Simulation summary

Formula & Space group & Case & Theory & Remark & Ionization potential (IP) [eV] & measured \\
\hline
(100)-oriented ordered In$_{0.5}$Ga$_{0.5}$N surface & #31 & 10.2 Å thick film & GGA-PBEsol & - & 5.55 & - \\
wurtzite InSb & P63mc & (11-20) surface, 11.4 Å film & r²SCAN & - & 4.89 & InSb (F-43m): ionisation energy 4.77 eV (photothreshold) \\
(11$\bar{2}$0)-oriented MgRuN$_{2}$ surface & #160 & 8.2 Å thick film & GGA-PBEsol & - & 3.66 & - \\
ZrSn$_{2}$S$_{6}$ & - & two-dimensional crystal & HSE06 & - & 7.28 & - \\
(11$\bar{2}$0)-oriented ordered GaAs$_{0.8}$Sb$_{0.2}$ surface & #160 & 6.2 Å thick film & GGA-PBEsol & - & 4.90 & - \\
lithium nitride hydride (Li$_{4}$NH) & #88 & (001) surface plane, 4.9 Å thick film & r²SCAN & - & 2.59 & - \\
AlCl3 & - & substitutional selenium on the chlorine site in a sheet, under +1% of biaxial strain in its plane, 16.7% Se & LDA & doubtful & 6.74 & - \\
(100)-oriented ordered Y$_{2}$Se$_{0.5}$S$_{0.5}$Te$_{2}$ surface & #44 & 8.9 Å thick film & r²SCAN & - & 4.30 & - \\
(110)-oriented SrZn$_{2}$N$_{2}$ surface & #10 & 10.2 Å thick film & r2SCAN+D3(BJ) & - & 3.25 & - \\
ordered WS$_{1.5}$Te$_{0.5}$ & #31 & two-dimensional crystal, 1-layer slab & optB88-vdW & doubtful & 6.06 & - \\
(110)-oriented cubic aluminum monophosphide surface & - & 11.6 Å thick film & GGA-PBEsol & - & 5.73 & - \\
(110)-oriented chalcopyrite BeSiAs$_{2}$ surface & - & 15.1 Å thick film & GGA-PBEsol & - & 5.12 & - \\
(100)-oriented LiBaGaP$_{2}$ surface & #119 & 7.9 Å thick film & GGA-PBE & - & 3.79 & - \\
ordered Sn$_{0.5}$Ge$_{0.5}$Se & #11 & two-dimensional crystal, 1-layer slab & rev-vdW-DF2 & doubtful & 4.47 & - \\
ditantalum pentoxide (Ta$_{2}$O$_{5}$) & #59 & (010) surface plane, 6.6 Å thick film & r²SCAN & - & 5.91 & - \\
(001)-oriented NaSb surface & #14 & 5.5 Å thick film & GGA-PBEsol & - & 3.66 & - \\
boron monoarsenide (BAs) & - & two-dimensional crystal & GGA-PBEsol & - & 4.97 & - \\
Al3NPAs & P3m1 & (11-20) surface, 7.3 Å film & SCAN & - & 5.51 & - \\
(100)-oriented ordered SrHf$_{0.5}$Ti$_{0.5}$O$_{3}$ surface & #87 & 11.2 Å thick film & RPBE & - & 6.03 & - \\
alpha-plumbous oxide & - & two-dimensional crystal, 4-layer slab & LDA & - & 4.45 & - \\
lead monoselenide (PbSe) & - & slab model of the (001) surface, roughly 9 Å in thickness, outermost Pb sites occupied by Sn & HSE06@PBE & - & 4.44 & - \\
WSSe & - & neutral W vacancy in a sheet, 36-atom cell & HSE06@PBE & doubtful & 5.35 & - \\
Mg3SSeTe(11-20) surface & P3m1, trigonal & 6.4 Å film & GGA-PBEsol & - & 5.64 & - \\
(11$\bar{2}$0)-oriented CuPt-ordered InSb$_{0.5}$As$_{0.5}$ surface & #160 & 6.7 Å thick film & LDA & - & 4.94 & - \\
cadmium monoxide (CdO) & - & slab model of the (001) surface, roughly 12 Å in thickness, outermost Cd sites occupied by Sr & r²SCAN & - & 2.96 & - \\
(001)-oriented anatase-type tin(IV) oxide surface & - & 20.8 Å thick film & HSE06 & doubtful: the step to a band edge, which was taken from another method's bands, may not hold here & 7.49 & SnO2 (P42/mnm): ionisation energy 8.6 eV \\
MnNi$_{2}$Cl$_{6}$ & #12 & two-dimensional crystal, 2-layer slab & vdW-DF-cx & - & 6.20 & - \\
(11$\bar{2}$0)-oriented ordered InP$_{0.5}$As$_{0.5}$ surface & #156 & 4.3 Å thick film & GGA-PBE & - & 5.43 & - \\
(100)-oriented ordered Cd$_{0.8}$Hg$_{0.2}$Te surface & #44 & 4.7 Å thick film & GGA-PBE & - & 5.33 & - \\
wurtzite MgTe & P63mc & (11-20) surface, 20.5 Å film & HSE06@PBE & - & 6.34 & - \\
(001)-oriented rutile titanium(IV) oxide surface & #136 & 14.6 Å thick film & r²SCAN & - & 6.27 & ionisation energy 7.57 eV (single crystal, (001) face, UPS work function plus XPS valence-band edge) \\
(11$\bar{2}$0)-oriented 4H-zinc monosulfide surface & - & 3.8 Å thick film & HSE06@PBE & - & 7.04 & ZnS (phase not stated): ionisation energy 7.5 eV (photothreshold) \\